Computed values

Crystal, Symmetry, Case, Theory, Result, expt.
AlB2N3, Imm2, P = 10 GPa, HSE06, calculated lowest direct band-gap energy E_dir 4.820 eV, -
ScHAt2, P63/mmc, fixed YHAt2 cell, HSE06+D3, calculated lowest direct band-gap energy E_dir 2.591 eV, -
Y2OS2, Cmc21, -, LDA, calculated lowest direct band-gap energy E_dir 2.372 eV, -
Li2ZnSnSe2Te2, C2, -, r²SCAN+rVV10, calculated lowest direct band-gap energy E_dir 1.218 eV, -
Al6WO12, R-3, -, HISS, calculated lowest direct band-gap energy E_dir 5.669 eV, -
KIrS2, R3m, "ε = +3% along [0001], all other strain components zero", GW (G₀W₀@HSE06), calculated lowest direct band-gap energy E_dir 2.560 eV, -
Ca3GeO5, P-43m, -, HSE06, calculated lowest direct band-gap energy E_dir 4.154 eV, -
ScGaAl2N4, R3m, "biaxial ε∥ = +2.25%, (0001) plane", DD-r²SCANH, calculated lowest direct band-gap energy E_dir 4.167 eV, -
Pb3Cd2SeTe4, R-3m, -, HSE06, calculated lowest direct band-gap energy E_dir 1.188 eV, -
ScTaN2O, Fmm2, -, B3PW91, calculated lowest direct band-gap energy E_dir 3.138 eV, -
BiSbTe5, Cm, -3% uniaxial deformation along [010], optB88-vdW, calculated lowest direct band-gap energy E_dir 0.642 eV, -
Mg2GaBiO6, R3, "biaxial ε∥ = -3%, (10-10) plane", GW (G₀W₀@HSE06), calculated lowest direct band-gap energy E_dir 3.783 eV, -
YInO2S, P4mm, -, r²SCAN, calculated lowest direct band-gap energy E_dir 2.599 eV, -
CsLaSeTe, R3m, -, PBE0, calculated lowest direct band-gap energy E_dir 3.575 eV, -
Ga6BAs7, R3m, fixed Al6BAs7 cell, HSE06, calculated lowest direct band-gap energy E_dir 0.595 eV, -
KF3, R-3m, -, r²SCAN, calculated lowest direct band-gap energy E_dir 2.793 eV, -
InGa2N3, Imm2, -, HSE06, calculated lowest direct band-gap energy E_dir 1.852 eV, -
SrInO6I, P312, fixed RaInO6I cell, LDA, calculated lowest direct band-gap energy E_dir 1.950 eV, -
SnPtS4, Imma, -, GW (G₀W₀@r²SCAN), calculated lowest direct band-gap energy E_dir 2.000 eV, -
RbCa2Cl5, Immm, P = 1.5 GPa, ωB97X, calculated lowest direct band-gap energy E_dir 11.28 eV, -
cubic BN, -, +3.6% uniaxial deformation along [001], r²SCAN, calculated lowest direct band-gap energy E_dir 9.225 eV, "BN (hexagonal (layered), P63/mmc): smallest direct gap 6.42 eV (film, 300 K, photocurrent excitation spectroscopy)"
Ga2BP3, I-4m2, -, AM05, calculated lowest direct band-gap energy E_dir 0.614 eV, -
CsAg2TlCl4, P2/m, -, r²SCAN+D4, calculated lowest direct band-gap energy E_dir 2.765 eV, -
Pb5GeSe6, C2/m, -, HSE06, calculated lowest direct band-gap energy E_dir 0.696 eV, -
ordered Mg0.75Hg0.25S, P-43m, P = 4 GPa, DD-RSH-CAM, calculated lowest direct band-gap energy E_dir 3.794 eV, -
Se5S3, P1, -, r²SCAN+D3(BJ), calculated lowest direct band-gap energy E_dir 1.857 eV, -
Ag2InAlO4, P-3m1, -, r²SCAN, calculated lowest direct band-gap energy E_dir 1.984 eV, -
zinc-blende MgSe, F-43m, "+1.6% biaxial strain in the (001) plane, other dimensions held", DD-r²SCANH, calculated lowest direct band-gap energy E_dir 4.284 eV, "unstrained MgSe (zincblende, F-43m): band gap 4.0 eV"
C4F12P2, P-1, at 1.5 GPa, PBEsol+D3(BJ), calculated lowest direct band-gap energy E_dir 3.911 eV, -
BeSe, P-3m1, on the lattice of BeS, LDA, calculated lowest direct band-gap energy E_dir 3.854 eV, "unstrained BeSe (zincblende, F-43m): smallest direct gap 5.5 eV (direct gap at zone centre)"
Zn2CdHgS3Se, Pm, "biaxial ε∥ = +1.2%, (001) plane", HSE06, calculated lowest direct band-gap energy E_dir 1.518 eV; energy difference ΔE with respect to the unstrained lattice 2.106 meV per atom; ⟨σ∥⟩ (tension positive) 1.191 GPa, -
CsScS2, P63/mmc, -4.5% uniaxial strain along [1-100], HSE06, calculated lowest direct band-gap energy E_dir 3.302 eV; energy difference ΔE with respect to the unstrained lattice 13.13 meV per atom; axial stress under uniaxial loading (tensile positive) -3.606 GPa, -